As measured, CdTe (P63mc) has a band gap of 1.47 eV (film, UV-Vis absorption).
Task: estimate the HSE06@PBE result for wurtzite CdTe in P63mc (+3% biaxial strain in the (0001) plane, other dimensions held).
Answer: theoretical minimum direct energy gap 1.068 eV

Task: estimate the HSE06 result for a sheet of Hf3S5Se (+1.5% biaxial strain in its plane).
Answer: theoretical minimum direct energy gap 2.648 eV

Q: What does HSE03 give for Ga3P2As in No. 156?
A: The theoretical minimum direct energy gap is 1.687 eV.

As measured, BiBr0.5I0.5 (alloy, C2/m) has a band gap of 0.1 eV (77 K, laser ARPES on cleaved).
Task: estimate the HSE06@PBE result for Bi2IBr in No. 8.
Answer: theoretical minimum direct energy gap 0.832 eV